Computed values

compound & space group & system & experiment & functional & result \\
\hline
PbSn4Se5 & I4/mmm & - & - & optB88-vdW & volume 29.1 Å³ per atom \\
InSbSeTe$_2$ & No. 160 & ε = +1.5% along [1$\bar{1}$00], all other strain components zero & - & PBE+D3(BJ) & mean distance to the nearest neighbour 2.904 Å; shortest distance from In to its first shell of neighbours 2.758 Å; longest distance from In to its first shell of neighbours 3.116 Å \\
antifluorite Li$_2$O & - & (111) plane strained biaxially by +2% & unstrained Li2O (Fm-3m): a = 4.623 Å (diffraction), density 2013 kg/m³, or 2.013 g/cm³ (298 K) & DFT (r2SCAN) & lattice constant a 4.609 Å; density 2.029 g/cm³; mean distance to the nearest neighbour 1.965 Å; shortest distance from O to its first shell of neighbours 1.965 Å; longest distance from O to its first shell of neighbours 2.006 Å; strain normal to the (111) plane -1.081 % \\
ZrHf$_3$Si$_2$Ge$_2$ & No. 6 & - & - & SevenNet-l3i5 (machine-learned potential) & bulk modulus 123 GPa \\
YLuTa$_2$O$_8$ & No. 3 & P = 4.5 GPa & - & MACE-MPA-0+D3(BJ) (machine-learned potential) & volume 11.7 Å³ per atom \\
AgCd$_2$CCl & No. 74 & Ima2 ordering & - & PET-OMAD-S (machine-learned potential) & transverse speed of sound in a polycrystal 1.948 km/s; elastic Debye temperature 249.7 K \\
H2Sb2HfO6 & P-3m1 & - & - & PBE+D3(BJ) & energy of formation -1.39 eV per atom \\
Sn$_2$AlTaO$_6$ & No. 123 & - & - & PBE0 & computed band gap 2.91 eV \\